At the HISS level, a neutral Al vacancy in Zr3Ir2RhAl3 in P31m (27-atom cell) shows a DOS within ~0.4 eV of EF of 0.418 states/eV per atom.

According to GGA-PBEsol, a (0 0 1)-oriented ordered Ge₀.₅Si₀.₅O₂ surface in P-42₁m (t_film = 5.6 Å) has an E_surf of 1.17 J/m^2.

At the HSE06 level, HfSn₂GeO₈ in Cm shows a unit-cell parameter a of 14.68 Å, a lattice parameter b of 3.122 Å and a lattice constant c of 10.38 Å.

At the GGA-PBEsol level, a neutral Al vacancy (next to 4 Al, 4 Cu and 4 Mn) in Mn3CuAl4 in P4/mmm (32-atom cell) shows a DOS within ~0.4 eV of EF of 0.533 states/eV per atom, a near-EF spin polarization of -30.42 %, a cell spin magnetic moment of 26.95 μB and a maximum atom-resolved spin moment of 2.340 μB.

According to GGA-PBEsol, a Br-for-Te substitution (next to 3 Ge and 2 La) in LaAgGeTe₃ in P2₁/m (substituted fraction x = 1/12) has a calculated largest energy gap near the Fermi level of 0.722 eV and a calculated HOMO-LUMO gap of 0.000 eV.

At the GGA-PBEsol level, Bi₂GeO₅ in Cm shows a unit-cell parameter a of 7.520 Å, a lattice parameter b of 8.192 Å and a lattice constant c of 5.630 Å.

At the GGA-PBEsol level, K₂Li₂RhO₄ in C2/m shows a VRH shear modulus G of 42.08 GPa, a modulus of elasticity (Hill average) of 107.2 GPa, a maximum atom-resolved spin moment of 0.539 μB and a VRH Poisson's ratio of 0.273.

According to r²SCAN, a W-for-Ta substitution (site 3 of 3) in ZrTa₅Al₂C₄ in P-3m1 (substituted fraction x = 1/20) has a substitutional energy of 1.97 eV.

At the GGA-PBEsol level, the (100) surface of BaCuSn3 in I4mm (4.9 Å film) shows a WF of 3.88 eV.

According to r²SCAN, a neutral F vacancy (next to 2 Ca, 8 F, 1 Na and 1 Y) in NaCaYF6 in P3 (27-atom cell) has a calculated largest energy gap near the Fermi level of 5.854 eV and a calculated HOMO-LUMO gap of 1.193 eV.

At the r2SCAN+D3(BJ) level, HfTiNbTe₆ in Cm shows a ρ of 6.930 g/cm³, a mean distance to the closest neighbouring atom of 2.795 Å, a unit-cell parameter a of 17.66 Å, a lattice parameter b of 3.793 Å, a lattice constant c of 8.239 Å and a lattice angle β of the conventional cell of 109.6 degrees.

According to GGA-PBEsol, C substituting for P (site 1 of 2) in Al2PAs in R3 (1 in 8) has a calculated largest energy gap near the Fermi level of 0.634 eV and a calculated HOMO-LUMO gap of 0.000 eV.

According to r²SCAN, a two-dimensional (2D) nanosheet of Hf₂ZrS₃Se₃ in P31m (number of layers: 2) has a hole eff. mass (directional harmonic avg.) of 0.229 m_e.

According to r²SCAN, a neutral Cl-site vacancy in Rb₂PdF₂Cl₂ in Pmm2 (simulation box of 28 atoms) has a cell spin magnetic moment of 1 μB and a maximum atom-resolved spin moment of 0.657 μB.

According to r2SCAN+rVV10, a Zn-for-Au substitution (10-fold site) in MgAu₅As in P4/mmm (substituted fraction x = 1/20) (remark: doubtful: it includes the strain energy of another functional's geometry) has a substitutional energy of -0.25 eV.

At the r²SCAN level, Sn in Pa-3 shows an atomic volume of 28.5 A^3/atom. Measurements on Sn (I41/amd) find a volume of 27.05 Å³/atom (diffraction).